| Formula | Symmetry | Functional | Atomic volume [Å³/atom] | expt. |
|---|---|---|---|---|
| SnNbS2 | P63/mmc | r2SCAN+rVV10 | 21 | volume 20.78 Å³/atom (diffraction) |
| Mn2VO6 | P21 | r2SCAN+U | 9 | - |
| LaIr2P2 | I4/mmm | PBE | 18 | - |
| V2CoBe3 | R-3m | r2SCAN | 10 | - |
| NaAgF3 | Pnma | r2SCAN | 14 | - |
| K2VCl6 | I4/mmm | r2SCAN+U | 26 | - |
| ZrBr2 | Pmn21 | r2SCAN+rVV10 | 26 | - |
| NaCaAs | P-62m | r2SCAN+rVV10 | 24 | - |